Simulation summary

At the PBE+D3 level, the neutral Zn vacancy (VZn) (site 3 of 3) in Mg2CdZn3S6 in P3m1 (36-atom cell) shows a calculated widest gap near the Fermi level of 2.213 eV and a calculated gap between filled and empty levels of 0.000 eV.
According to r2SCAN meta-GGA, the neutral Sn vacancy (VSn) in SnSi2O6 in C2 (36-atom cell) has a calculated widest gap near the Fermi level of 1.940 eV and a calculated gap between filled and empty levels of 1.593 eV.
According to GGA-PBE, ordered MgTe0.5S0.5 in P-4m2 has a calculated widest gap near the Fermi level of 1.664 eV and a calculated gap between filled and empty levels of 1.664 eV.
According to HSE06@PBE, a neutral Al-on-Ga antisite in InGaAl2O6 in R3 (40-atom cell) has a calculated widest gap near the Fermi level of 5.008 eV and a calculated gap between filled and empty levels of 5.008 eV.
At the RPBE level, S-site Se (SeS) (site 3 of 3) in ordered MoS0.75Te1.25 in Pm (1 in 6) shows a calculated widest gap near the Fermi level of 0.576 eV and a calculated gap between filled and empty levels of 0.576 eV.
Experimentally, BiNbO4 (Pnna) has an optical gap of 3.08 eV (at an unstated temperature, by diffuse reflectance, on a polycrystal). According to HSE06 hybrid DFT, alpha-bismuth orthoniobate has a calculated widest gap near the Fermi level of 4.384 eV and a calculated gap between filled and empty levels of 4.384 eV.
Measurements on undoped SiC (2H, P63mc) find a band gap of 3.2 eV. According to HSE06@PBE, a neutral Si antisite on the C site (SiC) in 2H-carborundum in P63mc (under -0.75% of biaxial strain in the (0001) plane, 36-atom cell) has a calculated widest gap near the Fermi level of 2.279 eV and a calculated gap between filled and empty levels of 2.279 eV.
At the r2SCAN meta-GGA level, a neutral Sn vacancy (9-fold site) in SnPS3 in Pc (40-atom cell) shows a calculated widest gap near the Fermi level of 1.381 eV and a calculated gap between filled and empty levels of 0.966 eV.
According to GGA-PBEsol, K substituting for Na in NaAlI4 in Pnma (1 in 4) has a calculated widest gap near the Fermi level of 3.393 eV and a calculated gap between filled and empty levels of 3.393 eV.
At the HSE06 hybrid DFT level, TiPBr in P3m1 shows a calculated widest gap near the Fermi level of 1.872 eV and a calculated gap between filled and empty levels of 1.872 eV.
At the HSE06@PBE level, N-site C (CN) (site 1 of 4) in HfSi2N4 in Cc (1 in 16) (remark: doubtful) shows a calculated widest gap near the Fermi level of 1.611 eV and a net spin moment of the cell of 1 μB.
According to PBE0, a neutral Mg interstitial in Mg2Hg2ZnTe5 in Cm (30-atom cell) has a calculated widest gap near the Fermi level of 1.960 eV and a calculated gap between filled and empty levels of 1.960 eV.
At the PBE0 level, MnZn4Se5 in R3m shows a calculated widest gap near the Fermi level of 2.224 eV, a calculated gap between filled and empty levels of 2.224 eV and a largest spin moment on one atom of 4.411 μB.
According to GFN1-xTB (tight binding), SnSi5C6 in Cm has a calculated widest gap near the Fermi level of 2.590 eV and a calculated gap between filled and empty levels of 2.590 eV.
At the DFT-LDA level, a neutral N interstitial (N(i)) in ordered Sc0.6In0.2Ga0.2N in Cm (30-atom cell) shows a calculated widest gap near the Fermi level of 0.398 eV and a calculated gap between filled and empty levels of 0.174 eV.
At the r2SCAN meta-GGA level, S-site I (IS) (site 2 of 2) in ordered CdS0.4Se0.2Te0.4 in Cm (1 in 6) shows a calculated widest gap near the Fermi level of 0.572 eV and a calculated gap between filled and empty levels of 0.000 eV.